Within r2SCAN meta-GGA, Sr3Fe3Si2NbO14 [P321] (remark: not the ground state) is found to have a largest local magnetic moment (spin contribution) of 3.886 Bohr magnetons. When it is measured, the ordered moment is 3.87 μB (for Fe, 1.8 K, neutron powder diffraction).

Within r2SCAN meta-GGA, the (101) surface plane of NaFeP [P4/nmm, #129] (9.8 Å film) (remark: doubtful) is found to have a largest local magnetic moment (spin contribution) of 1.999 Bohr magnetons.

A neutral S-site vacancy in RbFeS2O8 [P-3, #147] (36-atom cell) was studied in DFT (PBEsol) (remark: not the ground state), where its largest local magnetic moment (spin contribution) equals 3.910 Bohr magnetons.

Within DFT (PBEsol), Co2AgAl [P-6m2] (remark: doubtful) is found to have a largest local magnetic moment (spin contribution) of 0.856 Bohr magnetons.

A (110) film of ZrCu2In (about 9 Å thick, with Co for the outermost Cu) was studied in HSE06 hybrid DFT (remark: doubtful), where its largest local magnetic moment (spin contribution) equals 1.839 Bohr magnetons.

Within TASK, HgCoC4N4Se4 [I-4, #82] is found to have a largest local magnetic moment (spin contribution) of 2.674 Bohr magnetons.

Within B3PW91, PdFeCl4 [I-4, #82] is found to have a largest local magnetic moment (spin contribution) of 3.561 Bohr magnetons.

Within DFT (PBEsol), the (100) surface plane of Mn3Al2B2 [Cmmm, #65] (5.7 Å film) (remark: doubtful: the cells may differ in a second way, such as a distortion that only some of them made, so their differences needn't come from the stated change) is found to have a largest local magnetic moment (spin contribution) of 3.352 Bohr magnetons.

Within DFT (PBEsol), the (11-20) surface plane of CrTi2ZrN4 [R3m, #160] (7.6 Å film) (remark: doubtful: the result may have an error that comes from the set-up or the analysis) is found to have a largest local magnetic moment (spin contribution) of 1.889 Bohr magnetons.

A (001) film of LuVO4 (about 8 Å thick (on the ordered crystal's own axes), with Se for the outermost O) was studied in HSE12s, where its largest local magnetic moment (spin contribution) equals 0.870 Bohr magnetons.

The (111) surface plane of Rb2RuI6 [Fm-3m, #225] (6.4 Å film) was studied in PBEsol+SOC, where its largest local magnetic moment (spin contribution) equals 1.251 Bohr magnetons and its max. abs. orbital moment on a single atom equals 0.320 Bohr magnetons.

The (010) surface plane of NdH2O2Cl [P21/m, #11] (5.7 Å film) was studied in PBEsol+U+SOC, where its largest local magnetic moment (spin contribution) equals 2.808 Bohr magnetons and its max. abs. orbital moment on a single atom equals 2.036 Bohr magnetons.

Sr2CuP2O8 [C2/m, #12] was studied in r2SCAN+D3(BJ)-ATM (remark: not the ground state), where its largest local magnetic moment (spin contribution) equals 0.702 Bohr magnetons.

The (100) surface plane of Ba3IrO7 [P4/mbm, #127] (7.8 Å film) was studied in HSE06 hybrid DFT, where its largest local magnetic moment (spin contribution) equals 0.471 Bohr magnetons.

KUF6 [R-3, #148] was studied in LDA+U, where its largest local magnetic moment (spin contribution) equals 0.840 Bohr magnetons.

Within HSE06 hybrid DFT, the (010) surface plane of BaMo2F8 [Immm, #71] (8.3 Å film) (remark: not the ground state) is found to have a largest local magnetic moment (spin contribution) of 1.934 Bohr magnetons.

The (010) surface plane of NaNiO2 [P21/c, #14] (13.5 Å film) was studied in HSEsol, where its largest local magnetic moment (spin contribution) equals 1.588 Bohr magnetons.

Within rVV10, C incorporated on the N sublattice (site 3 of 3) in CaB2N3H13 [P21/c, #14] (1 in 12) (remark: doubtful: two programs disagree under rVV10) is found to have a largest local magnetic moment (spin contribution) of 0.204 Bohr magnetons.

Cu2BiO4 [I41/a, #88] was studied in HSE03, where its largest local magnetic moment (spin contribution) equals 0.480 Bohr magnetons.

NiWO4 [P2/c] was studied in SCAN+rVV10 (remark: not the ground state), where its largest local magnetic moment (spin contribution) equals 1.658 Bohr magnetons. As measured, NiWO4 (P2/c) has an ordered moment of 2.25 μB (for Ni, by neutron diffraction, on a single crystal).

Within DFT-LDA, RbFeSe2 [C2/c, #15] is found to have a largest local magnetic moment (spin contribution) of 3.269 Bohr magnetons. Measurements on it find an ordered moment of 2.66 μB (for Fe, moment perpendicular to chain).

Mn4VFeGe2N2 [I422, #97] was studied in LAK, where its largest local magnetic moment (spin contribution) equals 3.250 Bohr magnetons.

TiV3O6 [R3, #146] was studied in r2SCAN meta-GGA, where its largest local magnetic moment (spin contribution) equals 2.142 Bohr magnetons and its mixing energy relative to V2O3 and Ti2O3 in the R-3c structure equals -36.06 meV atom⁻¹.

Within HISS, GdNbO4 [I41/a, #88] is found to have a largest local magnetic moment (spin contribution) of 6.944 Bohr magnetons.

Within HISS, the (001) surface plane of MnPt6Ni5 [P2/m, #10] (12.9 Å film) is found to have a largest local magnetic moment (spin contribution) of 4.281 Bohr magnetons.

Within HSE06 hybrid DFT, Ca3Ni2O6 [I4/mmm, #139] is found to have a largest local magnetic moment (spin contribution) of 0.881 Bohr magnetons.

A neutral Sc vacancy in RbScTe2 [P63/mmc] (32-atom cell) was studied in DFT (PBEsol), where its largest local magnetic moment (spin contribution) equals 0.098 Bohr magnetons.

Within r2SCAN+rVV10, the (010) surface of SrNiF4 [Cmc21] (21.5 Å film) (remark: not the ground state) is found to have a largest local magnetic moment (spin contribution) of 1.763 Bohr magnetons.

CsLiMnTe2 [I-4m2, #119] was studied in r2SCAN+rVV10 (remark: not the ground state), where its largest local magnetic moment (spin contribution) equals 4.554 Bohr magnetons.

Within DFT (PBEsol), the (010) surface plane of NaMn3O6 [C2/m, #12] (16.9 Å film) is found to have a largest local magnetic moment (spin contribution) of 3.120 Bohr magnetons.

The (100) surface plane of Rb3Mn2Br7 [I4/mmm, #139] (7.9 Å film) was studied in HLE16 (remark: not the ground state), where its largest local magnetic moment (spin contribution) equals 4.647 Bohr magnetons.

Within PBEsol+SOC, TlMnAsI6 [P312, #149] is found to have a largest local magnetic moment (spin contribution) of 4.265 Bohr magnetons and a max. abs. orbital moment on a single atom of 0.033 Bohr magnetons.